Computed values

Cu2PtNi (Pmmm, no. 47) by r²SCAN -> formation energy from the elements -0.03 eV/atom
zinc-blende GaSb by PET-OMAD-S (machine-learned potential) -> bulk modulus B_0 48 GPa; vs experiment: bulk modulus 57 GPa
Hf2ZrS4Te2 (P3m1), at 2 GPa by r2SCAN+D3(BJ) -> volume strain ε_V -5.361 %
Fe2GaB2 (Cmmm, no. 65) by HSE06 -> computed band gap 0.00 eV
C15b MgLaNi4 by PET-OMat-S (machine-learned potential) -> formation energy from the elements -0.32 eV/atom
InGa4N5 (R3m, no. 160) by PET-OMat-S (machine-learned potential) -> formation energy from the elements -0.36 eV/atom
LiCdSeI (R3m, no. 160) by r2SCAN-L -> orientationally averaged effective hole mass (harmonic average) 0.399 m0
InSc3Ag2 (P4/mmm, no. 123) by HSE06 -> average volume per atom 21.0 Å3/atom
LuSbI6 (C2, no. 5), (001) in-plane biaxial strain of +2% by HSE06+D3(BJ) (remark: without LO-TO splitting) -> top zone-centre optical mode 162 cm^-1
GaAlAsSb (P3m1, no. 156) by PET-OMAD-S (machine-learned potential) -> bulk modulus B_0 55 GPa
Mg2ScSn (P4/mmm, no. 123) by BEEF-vdW -> elastic tensor component C13 26.81 GPa, elastic tensor component C33 100.2 GPa, elastic tensor component C44 46.56 GPa, Hill-averaged Poisson ratio 0.202, polycrystalline longitudinal sound velocity 5.256 km/s, isotropic aggregate V_S 3.211 km/s
LaRhTe (F-43m, no. 216) by PBEsol (remark: doubtful) -> static dielectric constant ε_0 23.0
Zr2InSn (P4/mmm, no. 123) by r²SCAN -> mass per unit volume 7.817 g/cm3, average distance from each atom to its closest neighbor 3.130 Å, unit-cell edge length a 3.177 Å, unit-cell edge length c 8.757 Å, average distance from the Sn site to its 12 nearest neighbors 3.141 Å
MoVS4 (P2/m) by rVV10 -> average volume per atom 18.0 Å3/atom
YPtGe (P63mc) by HSE06 (remark: doubtful) -> formation energy from the elements -1.23 eV/atom
NaLiCdO2 (P3m1, no. 156) by r2SCAN+D4 -> computed direct band gap 1.505 eV